DFT results

r2SCAN run on TaMoIr₆ in P6̄m2, no. 187 finished: volume per atom = 14.6 Å³ per atom
r2SCAN run on ScCo₂Ni₄ in I4/mmm, no. 139 finished: volume per atom = 12.1 Å³ per atom
r2SCAN run on CrAu₃ in Pmmn, no. 59 finished: volume per atom = 17.0 Å³ per atom
r2SCAN+U+rVV10 run on ordered TiI₀.₅Br₀.₅Cl in Pmn2₁, no. 31 finished: volume per atom = 28.0 Å³ per atom
r2SCAN run on YCdInS4 in Imma finished: volume per atom = 24.4 Å³ per atom
r2SCAN+rVV10 run on AlCl3 in R-3 finished: volume per atom = 22.0 Å³ per atom [measured: AlCl3 (C2/m): volume 22.09 Å³/atom (diffraction)]
r2SCAN run on Ti2V2Mo in C2/m finished: volume per atom = 15.3 Å³ per atom
r2SCAN run on Sc3RhGa5 in P-62m finished: volume per atom = 17.3 Å³ per atom
r2SCAN run on Au₃Sn₄As in Cmmm, no. 65 finished: volume per atom = 23.1 Å³ per atom
r2SCAN+rVV10 run on Tl2Pb2Te3 in C2/m finished: volume per atom = 35.2 Å³ per atom
r2SCAN run on BaRhSnGe2 in I4mm finished: volume per atom = 23.0 Å³ per atom
r2SCAN run on W5P4 in I4/m finished: volume per atom = 15.7 Å³ per atom
r2SCAN run on VPd₁₂Zn₃ in P4/mmm, no. 123 finished: volume per atom = 14.5 Å³ per atom
r2SCAN+rVV10 run on RbCu₂ZrCl₈ in P1̄, no. 2 finished: volume per atom = 26.4 Å³ per atom
r2SCAN+rVV10 run on La₅AgTe₄ in Immm, no. 71 finished: volume per atom = 33.2 Å³ per atom
r2SCAN+rVV10 run on CsAg₂CuS₂ in C2/m, no. 12 finished: volume per atom = 28.3 Å³ per atom
r2SCAN run on Ag₃TeSe in R32, no. 155 finished: volume per atom = 23.6 Å³ per atom
r2SCAN run on Th3Ni3Sn4 in I-43d finished: volume per atom = 22.5 Å³ per atom
r2SCAN run on YBi3V4O16 in C222 finished: volume per atom = 14.1 Å³ per atom
r2SCAN run on Ti₃PtO in I4/mcm, no. 140 finished: volume per atom = 13.6 Å³ per atom
r2SCAN+U run on Rb3CeV2O8 in P-3m1 finished: volume per atom = 18.4 Å³ per atom
r2SCAN+U run on Fe₅V₁₄O₃₂ in P1, no. 1 finished: volume per atom = 10.8 Å³ per atom
r2SCAN+rVV10 run on K₃CeHo₂S₆ in C2/m, no. 12 finished: volume per atom = 26.1 Å³ per atom
r2SCAN run on GdWB₄ in Pbam, no. 55 finished: volume per atom = 10.7 Å³ per atom
r2SCAN run on Y₆SiSe₂S₃ in C2/m, no. 12 finished: volume per atom = 22.8 Å³ per atom
r2SCAN run on Sr₃Tc₂O₇ in I4/mmm, no. 139 finished: volume per atom = 13.3 Å³ per atom
r2SCAN+rVV10 run on K2Cr2TiTe6 in C2/m finished: volume per atom = 31.0 Å³ per atom
r2SCAN run on Sc₃Ag in Imma, no. 74 finished: volume per atom = 22.2 Å³ per atom
r2SCAN+U run on Fr₂AgPuBr₆ in Fm3̄m, no. 225 finished: volume per atom = 37.5 Å³ per atom
r2SCAN+U run on YBi₂FeO₆ in R3, no. 146 finished: volume per atom = 14.2 Å³ per atom
r2SCAN+rVV10 run on CsPaH2Br8 in P-1 finished: volume per atom = 31.3 Å³ per atom
r2SCAN run on Sr₂Ir₂O₇ in Imma, no. 74 finished: volume per atom = 13.0 Å³ per atom